First-principles data

We ran GFN1-xTB (tight binding) on Pd (ε$_{biax}$ = -1% in the (001) plane) and found that its atomic volume is 16 Å³/atom. In experiments on unstrained Pd (Fm-3m), the volume is 14.75 Å³/atom (diffraction).
We ran PBEsol on GaP and found that its direction-averaged hole mass m$_{h}$ (harmonic mean) is 0.191 mₑ. Measurements on it find a hole mass of 0.6 m_e (cubic).
We ran r2SCAN+rVV10 on GaBN2 [P-6m2] and found that its CBM effective mass is 0.77 mₑ.
We ran PBE+U on MnVO$_{2}$F$_{2}$ [Ama2, orthorhombic] and found that its maximum spin magnetic moment on a single atom is 4.580 μB.
When Ba$_{4}$V$_{2}$O$_{9}$ [P6$_{3}$/m, hexagonal] is calculated with PBE+U, the atomic volume is 17 Å³/atom.
We ran PET-OMat-S (machine-learned potential) on Al$_{4}$AsSb$_{2}$P [Pm, monoclinic] and found that its θ$_{D}$ from the mean sound velocity is 331.6 K.
We ran r²SCAN on face-centered cubic Co and found that its density of states N(E) averaged over approximately E$_{F}$ ± 0.2 eV is 0.651 states/eV per atom, its average Fermi velocity is 5.429 10⁵ m/s, its near-E$_{F}$ spin polarization is -60.73 % and its maximum spin magnetic moment on a single atom is 1.962 μB. In the lab, Co (cubic close-packed (fcc), nanocrystalline, Fm-3m) shows an ordered moment of 1.8 μB (film, 21.6 nm, for Co, 300 K, SQUID magnetometry).
We ran LDA on a sheet of GeSe (-3% biaxial strain in its plane) (remark: doubtful: the k-points may have missed a band edge, or a crossing of bands) and found that its ionization potential (IP) is 3.9 eV.
We ran PBE on NiAs-type TiS (ε_[0001] = -0.5%, uniaxial) and found that its density of states N(E) averaged over approximately E$_{F}$ ± 0.2 eV is 0.633 states/eV per atom, its average Fermi velocity is 2.706 10⁵ m/s, its strain energy is 0.325 meV/atom and its uniaxial tensile stress (negative in compression) is -1.149 GPa.
When TaWVP$_{3}$ [Cm, monoclinic] is calculated with PBEsol+SOC, the calculated E$_{g}$ is 0.0 eV.
When InAlSe3 [P63/mmc] (on the lattice of YAlSe3) is calculated with PBEsol, the average nearest-neighbour interatomic distance is 2.585 Å and the average In-site bond length (6 nearest neighbors) is 2.835 Å.
When Ta [Im-3m] is calculated with PBEsol, the density of states N(E) averaged over approximately E$_{F}$ ± 0.2 eV is 1.310 states/eV per atom and the average Fermi velocity is 6.089 10⁵ m/s.